tetragonal In3AlP4 (No. 115), neutral oxygen in an interstitial position (O_{i}), 32 atoms/cell / DFT-LDA / computed maximum bandgap in the neighbourhood of the Fermi energy: 0.949 eV / computed HOMO-LUMO gap: 0.949 eV [measured: In3AlP4 (alloy, P63mc): band gap 2.05 eV (nanostructure, 300 K, cathodoluminescence)]
YAl4N5 (C2/m), (100) surface, 13.0 Å film / DFT-LDA / ionization potential (IP): 5.50 eV
monoclinic W3Mo5N8 (No. 6), neutral molybdenum vacancy (V_{Mo}) (site 4 of 5), relative to the pure elements, supercell of 32 atoms / r²SCAN+rVV10 (remark: doubtful: it includes the strain energy of another functional's geometry) / E_form: 0.82 eV
Ni2B (I4/mcm) / vdW-DF2 (remark: doubtful: it includes the strain energy of another functional's geometry) / ΔEf: -0.09 eV atom⁻¹ [measured: formation enthalpy -63.8 kJ/mol (tetragonal, 298 K)]
monoclinic Ga3InN4 (No. 8), (010) surface plane, film thickness 5.0 Å / r2SCAN meta-GGA / conduction band minimum below the vacuum level: 4.53 eV
monoclinic SnSi9 (No. 8), neutral antisite tin on the silicon sublattice (Sn_{Si}) (site 6 of 9), supercell of 30 atoms, under silicon-rich conditions / DFT-LDA (remark: doubtful: it includes the strain energy of another functional's geometry) / E_form: -0.47 eV
KHgAs (P63/mmc), In substituting for Hg, 1 in 8 / DFT (PBEsol) / computed HOMO-LUMO gap: 0.000 eV
SnCd2F6 (I4/mmm), (100) surface, 7.9 Å film / HSE06@PBE / computed E_gap: 2.54 eV
tetragonal Ge2CO2 (No. 119), 2D sheet, 1 monolayer / PBE0@PBE / computed lowest direct band-gap energy E_dir: 3.864 eV
FeB-type ZrSi, (100) surface plane, film thickness 3.5 Å / optB88-vdW / work function: 3.41 eV
FeSb2 (Pnnm) / DFT (PBEsol) / ΔEf: -0.10 eV atom⁻¹ [measured: formation enthalpy -15.1 kJ/mol (298 K)]
cubic Zr4H7O (No. 215), hafnium substitutional on zirconium (Hf_{Zr}), 1 out of 8 / DFT (PBE) / substitution energy: 0.25 eV
NbSiC2 (P63mc), Ta substituting for Nb, 1 in 8 / PW91 / near-Fermi-level density of states (DOS, window half-width ≈ 0.4 eV): 0.392 states/eV per atom
In4AlP3SbAs (Pm) / PET-MAD-S 1.6 (machine-learned potential) / ΔEf: -0.34 eV atom⁻¹
rhombohedral In5P3Sb2 (No. 160), (11-20) surface plane, film thickness 8.7 Å / r²SCAN+D4 / surface energy: 0.56 J m-2
triclinic ZrVTeS7 (No. 1) / DFT (PBEsol) / average bond length from S to its 3 closest atoms: 2.435 Å